| Compound | Symmetry | Case | Functional | Remark | Result | lab value |
|---|---|---|---|---|---|---|
| cubic NaPF6 | No. 225 | - | MACE-MPA-0 (machine-learned potential) | - | mean atomic volume 15.5 Å^3/atom | volume = 13.79 Å³/atom (diffraction) |
| rhombohedral FeRuBi2O6 | No. 146 | - | SevenNet-0 (machine-learned potential) | - | Voigt–Reuss–Hill shear modulus 27.07 GPa; Hill-averaged Young's modulus 73.41 GPa; elastic stiffness constant C11 142.7 GPa; elastic stiffness constant C12 97.43 GPa; elastic stiffness constant C13 57.83 GPa; elastic stiffness constant C33 92.65 GPa | - |
| NaThCuS3 | Cmcm | - | r2SCAN+D4+SOC | - | m_e* 1.13 m0 | - |
| rhombohedral Ta2LiAgO6 | No. 146 | in the unit cell of NaLiTa2O6 | GGA-PBE | - | m_e* 0.98 m0 | - |
| trigonal Zn5CdS6 | No. 156 | biaxial ε_∥ = +1%, (0001) plane | GGA-PBE | - | length of lattice vector a 3.936 Å; cell length c 19.14 Å; mass density 4.085 g/cm³; mean nearest-neighbour (NN) spacing 2.373 Å; shortest center-to-vertex distance in the Cd coordination polyhedron 2.507 Å; largest Cd–ligand distance in the first coordination shell 2.555 Å | - |
| 2H-WS2 | No. 194 | -2.25% uniaxial deformation along [11-20], cell otherwise fixed | rVV10 | - | hole conductivity effective mass (directional harmonic mean) 0.709 m0; energy difference ΔE with respect to the unstrained lattice 7.199 meV/atom; σ (uniaxial, tension positive) -5.579 GPa | WS2 (single layer, P63/mmc): hole mass = 0.39 m_e (monolayer, film, 300 K, parabolic fit of ARPES bands) |
| W2Se3Te | P3m1 | -0.5% biaxial strain in the (0001) plane | optB88-vdW | - | hole conductivity effective mass (directional harmonic mean) 1.072 m0; energy difference ΔE with respect to the unstrained lattice 0.727 meV/atom; mean in-plane stress σ_∥ (positive = tensile) -1.011 GPa | - |
| monoclinic ordered Ge0.25Si0.75 | No. 12 | +1.5% axial strain in the [100] direction | MACE-MPA-0 (machine-learned potential) | - | mean atomic volume 21.3 Å^3/atom | - |
| Hf3Si3N8 | R3 | +1% uniaxial strain along [1-100] | DFT-LDA | - | calculated lowest direct band-gap energy E_dir 2.638 eV | - |
| tetragonal VZr2HfO8 | No. 115 | - | PET-OMat-S (machine-learned potential) | - | min. optical phonon freq. at Γ (imag. as negative) -104.5 1/cm | - |
| WC-type NbN | No. 187 | biaxial ε_∥ = -0.8%, (0001) plane | MACE-MPA-0 (machine-learned potential) | - | min. optical phonon freq. at Γ (imag. as negative) 529.6 1/cm | - |
| AlB5N4P2 | P3m1 | - | PBE+D3(BJ) | - | mean atomic volume 10.9 Å^3/atom | - |
| HfSnO4 | Cmmm | - | GW (G₀W₀@PBE) | - | calculated E_g 3.69 eV | - |
| ordered Hf0.75Zr0.25Se2 | - | two-dimensional crystal | r2SCAN meta-GGA | - | m_e* 0.36 m0 | - |
| tetragonal AlYN2 | No. 115 | - | PET-MAD-S 1.6 (machine-learned potential) | - | bulk modulus 146 GPa | - |
| anti-K2NiF4-type Sr4Sb2O | - | - | GGA-PBE | - | m_e* 0.22 m0 | - |
| cubic GaCr3P | No. 221 | - | GGA-PBEsol | - | mean atomic volume 15.1 Å^3/atom | - |
| orthorhombic Co2CaNaF7 | No. 74 | - | r2SCAN meta-GGA | - | maximum local spin moment 2.760 μB | - |
| tetragonal Ti2CaBaO6 | No. 121 | in the unit cell of SrCaTi2O6 | DFT-LDA | without LO-TO splitting | maximum zone-center phonon frequency (no LO-TO splitting) 847 1/cm | - |
| TiNbCl6 | Fm-3m | at 1 GPa | GGA-PBE | - | mean atomic volume 27.8 Å^3/atom | - |
| trigonal Al2In3ScN6 | No. 156 | +3% axial strain in the [0001] direction | GGA-PBEsol | - | length of lattice vector a 3.357 Å; cell length c 16.92 Å; mass density 5.306 g/cm³; mean nearest-neighbour (NN) spacing 2.018 Å; shortest center-to-vertex distance in the In coordination polyhedron 2.115 Å; largest In–ligand distance in the first coordination shell 2.221 Å | - |
| Sn2Ge2SSe3 | Pm | - | vdW-DF-cx | - | hole conductivity effective mass (directional harmonic mean) 0.455 m0 | - |
| trigonal SnGe3Si8 | No. 156 | biaxial ε_∥ = +2.4%, (0001) plane | GGA-PBEsol | - | energy difference ΔE with respect to the unstrained lattice 13.44 meV/atom; mean in-plane stress σ_∥ (positive = tensile) 4.055 GPa | - |
| oxyvanite (V3O5) | - | - | GGA-PBEsol | - | length of lattice vector a 9.976 Å; unit-cell edge length b 4.916 Å; cell length c 7.023 Å; mass density 4.851 g/cm³; mean nearest-neighbour (NN) spacing 1.903 Å; conventional unit-cell parameter β 112.2 deg | V3O5 (Magnéli phase, P2/c): density = 4.76 g/cm³ |
| trigonal GeSi3C3Sn | No. 156 | biaxial ε_∥ = +1.2%, (11-20) plane | GFN1-xTB (tight binding) | - | mean atomic volume 14.2 Å^3/atom | - |
| tetragonal ordered Mg0.5Zn0.5O | No. 115 | - | HSE06@PBE | - | calculated lowest direct band-gap energy E_dir 3.737 eV | Mg0.5Zn0.5O (alloy, P63mc): band gap = 4.5 eV (film) |
| TlCrS2 | R-3m | - | GGA-PBEsol | not the ground state | mean atomic volume 21.0 Å^3/atom | TlCrS2 (R3m): volume = 19.80 Å³/atom (diffraction) |
| rhombohedral MgCsCl3 | No. 166 | - | SevenNet-0 (machine-learned potential) | - | elastic stiffness constant C44 7.76 GPa; ν_H 0.299; speed of sound (longitudinal, polycrystalline) 3.246 km s⁻¹; polycrystalline transverse sound velocity 1.737 km s⁻¹; θ_D from elastic constants 188.4 K | - |
| Tl3NbSe4 | I-43m | - | revPBE | doubtful | hole conductivity effective mass (directional harmonic mean) 1.112 m0 | - |
| trigonal V2Nb3TaN6 | No. 156 | biaxial ε_∥ = -0.75%, (0001) plane | GGA-PBE | - | density of electronic states g(E) within roughly 0.4 eV on either side of the Fermi level 0.169 states/eV per atom; energy difference ΔE with respect to the unstrained lattice 2.737 meV/atom; mean in-plane stress σ_∥ (positive = tensile) -5.580 GPa | - |
| monoclinic SnLa2SrO6 | No. 14 | pressurized to 3 GPa | HSE06@PBE | - | calculated E_g 3.53 eV | - |
| hexagonal AlIn2N3 | No. 186 | - | GGA-PBEsol | - | bulk modulus 152 GPa | - |